DFT results

TiSn$_2$SiO$_8$ (P$\bar{1}$), on the lattice of TiSn2GeO8 | DFT (PBEsol) | theoretical band gap: 1.65 eV
SnGe$_2$S$_3$ (P3m1) | hybrid DFT (HSE06) (remark: doubtful: the step to a band edge, which was taken from another method's bands, may not hold here) | theoretical band gap: 0.00 eV
HfSi$_3$C$_4$ (P3m1) | HSE03 | theoretical band gap: 1.67 eV
ScBN$_2$ (P3m1) | r2SCAN+rVV10 | theoretical band gap: 2.62 eV
theta-Al$_2$O$_3$, -3% biaxial strain in the (001) plane | HSE06@PBE | theoretical band gap: 6.78 eV [expt.: unstrained Al2O3 (θ, C2/m): band gap 7.4 eV]
m-HfO$_2$ | DFT (r2SCAN) | theoretical band gap: 4.29 eV [expt.: band gap 5.9 eV]
AlTaO$_4$ (P$\bar{4}$m2) | hybrid DFT (HSE06) | theoretical band gap: 4.53 eV
AgInAsCl (I2$_1$2$_1$2$_1$), -1% biaxial strain in the (001) plane | HSE06@PBE (remark: doubtful: the step to a band edge, which was taken from another method's bands, may not hold here) | theoretical band gap: 0.87 eV
Ag$_2$NiSn (Pmm2) | DFT (PBE) | theoretical band gap: 0.00 eV
Sr2OI2 (Ibam), -0.5% biaxial strain in the (100) plane | HSE06@PBE | theoretical band gap: 4.42 eV
Sr$_2$PbTiO$_6$ (I4/m) | WC | theoretical band gap: 1.71 eV
InP | B3LYP | theoretical band gap: 1.47 eV [expt.: band gap 1.35 eV (cubic (-43m))]